DFT results

Task: estimate the r²SCAN result for KTe (dipotassium ditelluride) (space group Pbam).
Answer: mean atomic volume 36 Å^3/atom
Experimentally, KTe (P63/mmc) has a volume of 42.70 Å³/atom (diffraction).

Task: estimate the GGA-PBEsol result for WCs₂O₂S₂ (space group C2/c) ((001) plane strained biaxially by -1.5%).
Answer: mean atomic volume 28 Å^3/atom

Task: estimate the DFT-LDA result for Ag₄I₃Cl (space group Pm-3m).
Answer: mean atomic volume 24 Å^3/atom

Task: estimate the r²SCAN result for ZnNi₂Y (space group R-3m).
Answer: mean atomic volume 16 Å^3/atom

Task: estimate the HISS result for zincite (zinc(II) oxide).
Answer: mean atomic volume 12 Å^3/atom
Experiment gives it a volume of 11.90 Å³/atom (293 K, diffraction).

Q: What does GGA-PBEsol give for Zr₂YMgC (space group P4/mmm)?
A: The mean atomic volume is 20 Å^3/atom.

Q: What does PET-OMat-S (machine-learned potential) give for GaIn₃Sc₄Sr₄ (space group I4mm) (under uniaxial strain of +2% in the [110] direction)?
A: The mean atomic volume is 32 Å^3/atom.

Task: estimate the DFT-LDA result for GaB₂N₂Sb (space group P3m1).
Answer: mean atomic volume 12 Å^3/atom